First-principles data

compound; space group; system; experimental value; functional; result
ordered GaAs0.5P0.5; Cm; (010) surface plane, 5.9 Å thick film; GaAs0.5P0.5 (alloy, F-43m): smallest direct gap = 2.04 eV (polycrystal, 1e+17 carriers per cm³, 300 K, electroreflectance); HSE06@PBE; calculated Eg (direct) 2.033 eV
indium monosulfide (InS); R3m; 2D sheet, 4 layers thick; bulk InS (Pnnm): band gap = 1.9 eV (single crystal, 300 K, optical measurements); HSE06@PBE; calculated band gap Eg 1.68 eV
ordered AlAs0.5Sb0.5; R3m; -; -; DFT (LDA); formation energy -0.28 eV atom⁻¹
Li2ScSbS4; C2/m; -; -; vdW-DF; V/N 20.4 Å3/atom
AlInSTe2; -; 2D sheet; -; DFT-PBEsol; DOS within ~0.4 eV of EF 0.308 states/eV per atom
Zn5MgO6; P31m; -; -; MACE-MPA-0 (machine-learned potential); "C44 36.16 GPa; Hill-averaged Poisson ratio 0.358; isotropic aggregate VP 6.052 km/s; vt (polycrystal) 2.848 km/s; Debye temperature derived from elastic moduli 412.7 K"
Pb2SnSiCGe3; Amm2; -; -; DFT-r2SCAN; DOS within ~0.2 eV of EF 0.113 states/eV per atom
CuPt-ordered InAlP2; R3m; (11-20) surface, 8.0 Å film; -; DFT (LDA); conduction band minimum below the vacuum level 4.36 eV